DFT results

## Cu2HgSiSe4 (space group I-4)
PET-MAD-S 1.6 (machine-learned potential) results
elastic stiffness coefficient c44: 31.58 GPa

## YIn3Si2 (space group P6/mmm)
DFT (PBEsol) results
formation energy: 0.15 eV/atom

## RbFeW2O8 (space group P-3m1)
PBE+U results
atomic volume: 19.0 A^3/atom

## Cu2PbSnS5 (space group P3m1)
rSCAN results
D(E) averaged from about 0.2 eV below to about 0.2 eV above E_F: 0.683 states/eV per atom

## potassium lutetium sulfide (space group R-3m), +3% (10-10) biaxial strain, out-of-plane dimension fixed
PET-OMat-S+D3(BJ) (machine-learned potential) results
strain energy: 15.24 meV per atom
mean in-plane stress (negative in compression): 3.128 GPa

## CoPd (space group Fd-3m)
MEAM (force field) results
energy relative to the ordered R-3m structure: 8.130 meV per atom

## Ti2IrPtSi4 (space group Pm), -3% (100) biaxial strain
SCAN results
atomic volume: 13.6 A^3/atom

## HfSSe, sheet
DFT (PBE) results
average in-plane Young's modulus of the sheet: 77.55 N/m

## HfWN2 (space group P-6)
DFT (PBEsol) results
remark: doubtful: it includes the strain energy of another functional's geometry
formation energy: -1.15 eV/atom

## TiReSe4 (space group P-6m2)
r2SCAN meta-GGA results
D(E) averaged from about 0.2 eV below to about 0.2 eV above E_F: 0.678 states/eV per atom

## VNb2TaO8 (space group P2/m)
MACE-MPA-0 (machine-learned potential) results
G_VRH: 62.04 GPa
VRH Young's modulus: 164.1 GPa
ν (Hill average): 0.323
longitudinal acoustic velocity (polycrystalline average): 6.175 km s⁻¹
speed of sound (shear waves, polycrystal): 3.159 km s⁻¹
elastic Debye temperature θ_D: 458.3 K

## Ag6MnO4 (space group P63mc)
DFT (PBEsol) results
formation energy: -0.28 eV/atom

## face-centered cubic silver
DFT (PBE) results
bulk elastic modulus: 93 GPa
measured: bulk modulus 104 GPa (single crystal, 300 K, ultrasonic pulse-echo)

## Ti3VO8 (space group Cm), -1% (001) biaxial strain
DFT (PBEsol) results
atomic volume: 11.6 A^3/atom

## ordered Zr0.25Hf0.75O2 (space group P2/m), lattice parameters set to ZrTi3O8 values
DFT (PBE) results
remark: without LO-TO splitting
highest phonon wavenumber at q = 0 (without LO–TO splitting): 867 1/cm

## MnNi2P (space group Fm-3m)
MACE-MPA-0 (machine-learned potential) results
atomic volume: 11.7 A^3/atom